ordered Mg₀.₂₅Hg₀.₂₅Cd₀.₅Te (Cm)
functional: PBEsol
V/N: 34.1 Å3/atom

BCT-zinc(II) oxide
functional: PBEsol
V/N: 12.3 Å3/atom
lab value: ZnO (P63mc): volume 11.90 Å³/atom (293 K, diffraction)

ScAlO3 (P21/m), +3% biaxial strain in the (100) plane
functional: MACE-MPA-0 (machine-learned potential)
V/N: 12.6 Å3/atom
lab value: unstrained ScAlO3 (Pnma): volume 9.30 Å³/atom (293 K, diffraction)

Zr₅CN₄ (P-6m2)
functional: r²SCAN
V/N: 12.6 Å3/atom

InK₂CsCl₆ (R-3)
functional: r²SCAN
V/N: 34.7 Å3/atom

ZrMgN₂ (R-3m), at 10 GPa
functional: rSCAN
V/N: 10.9 Å3/atom

Y4AlGa3O12 (P-1)
functional: HISS
V/N: 10.6 Å3/atom

NiMoAlTi (Cmm2)
functional: SG4
V/N: 13.8 Å3/atom